CsCl-type RhMg: calculated and measured properties

### Lattice constant a
| source | value | notes |
|---|---|---|
| PBE | 3.121 Å | calculated |
| r²SCAN | 3.088 Å | calculated |
| PBEsol | 3.083 Å | calculated |
| lab | 3.099 Å | CsCl type, 298 K |

### Volume
| source | value | notes |
|---|---|---|
| LDA | 14.21 Å³/atom | calculated |
| PBE | 15.21 Å³/atom | calculated |
| PBEsol | 14.65 Å³/atom | calculated |
| RPBE | 15.7 Å³/atom | calculated |
| r2SCAN+rVV10 | 14.61 Å³/atom | calculated |
| PET-MAD-S 1.6 (machine-learned potential) | 14.71 Å³/atom | calculated |
| AM05 | 14.75 Å³/atom | calculated |
| r²SCAN | 14.75 Å³/atom | calculated |
| BLYP | 15.89 Å³/atom | calculated |
| optB88-vdW | 15.32 Å³/atom | calculated |
| MS2 | 14.83 Å³/atom | calculated |
| SevenNet-l3i5 (machine-learned potential) | 15.29 Å³/atom | calculated |
| MACE-MPA-0 (machine-learned potential) | 15.4 Å³/atom | calculated |
| rev-vdW-DF2 | 14.89 Å³/atom | calculated |
| lab | 14.88 Å³/atom | diffraction |